Simulation summary

With PBEsol0, we obtain for trigonal HfSSe in No. 156 (at 4 GPa) a calculated VBM–CBM gap of 1.47 eV.
Calculations on trigonal InCaGe in No. 156 (on the lattice of BaInGe) with DFT-HSE06 yield a calculated VBM–CBM gap of 0.00 eV.
Calculations on orthorhombic InNb8 in No. 69 with mBEEF yield a calculated VBM–CBM gap of 0.00 eV.
Calculations on tetragonal ZrGeSb in No. 129 with HISS yield a calculated VBM–CBM gap of 0.00 eV.
Calculations on triclinic PbSnCd2Ge2P2As2 in No. 1 (+1.6% biaxial strain in the (100) plane) with DFT-PBEsol yield a calculated VBM–CBM gap of 0.00 eV.
Calculations on baddeleyite-type HfO2 (+3% shear strain between [100] and [010]) with DFT-HSE06 yield a calculated VBM–CBM gap of 5.68 eV. In the lab, unstrained HfO2 (monoclinic, P21/c) shows a band gap of 5.8 eV.
With DFT-HSE06, we obtain for TiSi4C5 in I-4 (+2.4% biaxial strain in the (001) plane) a calculated VBM–CBM gap of 2.79 eV.
Calculations on B5P4Sb in Imm2 with M06-SX yield a calculated VBM–CBM gap of 1.19 eV.
With DFT-HSE06, we obtain for rhombohedral AlGaNAs in No. 160 (+1.2% shear strain between [0001] and [11-20]) a calculated VBM–CBM gap of 0.00 eV.
Calculations on tetragonal Hg2Au4YLa5 in No. 107 with DFT-PBEsol yield a calculated VBM–CBM gap of 0.00 eV.
With DFT-HSE06, we obtain for tetragonal Al3P2As in No. 119 a calculated VBM–CBM gap of 2.18 eV.
With HISS, we obtain for rhombohedral CsClF6 in No. 166 (+1% uniaxial strain along [11-20]) a calculated VBM–CBM gap of 5.20 eV.
Calculations on tetragonal MgS in No. 136 (on the lattice of MgSe) with GW (G0W0 from r2SCAN) yield a calculated VBM–CBM gap of 4.73 eV.
Calculations on cubic AgSeF6 in No. 225 (on the lattice of AgTeF6) with DFT-r2SCAN yield a calculated VBM–CBM gap of 0.00 eV.
With DD-RSH-CAM, we obtain for tetragonal CuBa4NaC2O10 in No. 121 a calculated VBM–CBM gap of 5.10 eV.
With DFT-HSE06, we obtain for rhombohedral Ni4CaO8 in No. 166 (+1% biaxial strain in the (0001) plane) a calculated VBM–CBM gap of 1.51 eV.
With r2SCAN+rVV10, we obtain for SrO4 in P2/m a calculated VBM–CBM gap of 0.00 eV.
With r2SCAN0, we obtain for ZrGeO4 in Cmmm a calculated VBM–CBM gap of 4.27 eV.
Calculations on AgTlSe in Pnma with DFT-r2SCAN yield a calculated VBM–CBM gap of 0.90 eV.
With DFT-r2SCAN, we obtain for tetragonal Ta2VB2 in No. 127 a calculated VBM–CBM gap of 0.00 eV.
Calculations on tetragonal ordered Mg0.5Zn0.5O in No. 129 (2 + 2 superlattice) with evGW@r2SCAN yield a calculated VBM–CBM gap of 5.10 eV. In the lab, Mg0.5Zn0.5O (alloy, P63mc) shows a band gap of 4.5 eV (film).
Calculations on monoclinic PtCoSe4 in No. 10 (+1.5% uniaxial strain along [010]) with DFT-HSE06 yield a calculated VBM–CBM gap of 0.00 eV.
Calculations on rhombohedral ZnCdMg2Se4 in No. 160 with MS-PBEl yield a calculated VBM–CBM gap of 1.64 eV.
With HSEsol+SOC, we obtain for 2H-TaS2 (+1.5% uniaxial strain along [1-100]) a calculated VBM–CBM gap of 0.00 eV.
Calculations on orthorhombic BeHg3SeTe3 in No. 25 with ωB97X yield a calculated VBM–CBM gap of 4.49 eV.
With SCAN+rVV10, we obtain for tetragonal GaTlLi2Te4 in No. 82 a calculated VBM–CBM gap of 1.19 eV.
Calculations on orthorhombic ordered Ta0.5Nb0.5Bi in No. 25 (+2% biaxial strain in the (010) plane) with N12 yield a calculated VBM–CBM gap of 0.00 eV.
With DFT-PBEsol, we obtain for tetragonal AlGa2ScN4 in No. 115 (-1% biaxial strain in the (110) plane) a calculated VBM–CBM gap of 2.25 eV.
Calculations on rhombohedral Hg4CdSeTe4 in No. 160 (+4.5% biaxial strain in the (11-20) plane, other dimensions held) with DFT-HSE06 yield a calculated VBM–CBM gap of 0.00 eV.
Calculations on rhombohedral BaCsF3 in No. 161 with PBE0+SOC yield a calculated VBM–CBM gap of 8.25 eV.
Calculations on trigonal AlFe2Si2 in No. 164 with HISS yield a calculated VBM–CBM gap of 0.00 eV.
With DFT-r2SCAN, we obtain for tetragonal TiSiC2 in No. 115 (-1% uniaxial strain along [001]) a calculated VBM–CBM gap of 0.58 eV.